At the r2SCAN+U level, K3CoO4 [I-42m, tetragonal] (remark: the crystal is unstable) shows an energy cost of O2 loss of -2.12 eV per molecule.
At the r2SCAN+D4 level, Sb2Po2Te [R-3m, rhombohedral] shows a D_calc of 7.66 g/cc, an energy above the convex hull of competing phases of -19 meV atom⁻¹ and a total DOS at the Fermi energy of 0.00 per eV per atom.
At the r2SCAN+U level, AcBi2NiReO9 [Pna21, orthorhombic] (remark: the magnetic order is undecided) shows a magnetic moment per atom of 0.14 μB per atom.
At the r²SCAN level, ZrNb3 [Pm-3n, cubic] shows a volume of 19.5 Å3/atom.
According to r2SCAN+U, orthorhombic perovskite lutetium cobalt oxide has a magnetic moment per atom of 0.00 μB per atom.
According to r²SCAN, V2MoO8 [C2/m, monoclinic] has a D_calc of 3.94 g/cc, an energy above the convex hull of competing phases of 66 meV atom⁻¹ and an atomisation energy per atom of 5.68 eV/atom.
According to r²SCAN, RhSeI [F-43m, cubic] has a formation enthalpy of -0.47 eV/atom.
At the r²SCAN level, PbCuNiF6 [P21] shows a largest altermagnetic band splitting of 0.15 eV, an avg. altermagnetic splitting ΔE_avg of 0.017 eV and an E(lowest non-altermagnetic order) − E(lowest altermagnetic order) of 3.1 meV per magnetic atom.
According to r2SCAN+U, Li2TiVO5 [P4/nmm, tetragonal] has a theoretical electronic band gap of 2.22 eV.
According to r²SCAN, Au3P3H4 [C2/c, monoclinic] has a formation enthalpy of -0.06 eV/atom.
According to HSE, potassium metasilicate [Cmcm, orthorhombic] has a theoretical minimum direct energy gap of 5.57 eV, a D_calc of 2.55 g/cc and an energy above the convex hull of competing phases of 12 meV atom⁻¹. Experimentally, K2SiO3 (orthorhombic) has a density of 2.417 g/cm³.
According to r2SCANh, cadmium perrhenate [P-3m1, trigonal] has a theoretical minimum direct energy gap of 5.71 eV, a theoretical E_g^SOC of 5.62 eV, a D_calc of 5.08 g/cc and an energy above the convex hull of competing phases of -152 meV atom⁻¹. In the lab, CdRe2O8 (phase not stated) shows a density of 5.99 g/cm³.
According to HSE, Na2SiN2 [P42/mcm, tetragonal] has a theoretical minimum direct energy gap of 3.19 eV, a D_calc of 2.66 g/cc and an energy above the convex hull of competing phases of 204 meV atom⁻¹.
According to HSE, alpha-GeSe [Pnma] has a theoretical electronic band gap of 0.36 eV. In the lab, it shows a band gap of 1.0 eV (single crystal, optical absorption).
According to PBEsol against the same structure, TcAl2 [I4/mmm, tetragonal] (compare: structure) has a relative energy ΔE_PBEsol referenced to the lower-energy structure reported for the trial of 61 meV atom⁻¹.
At the r²SCAN level, K2LiFeH6 [Fm-3m, cubic] shows a largest atomic magnetic moment of 0.87 Bohr magnetons, a magnetization of 0.00 T and a magnetic energy difference ΔE = E_other − E_FM (lowest-energy other order) of -1 meV per magnetic atom.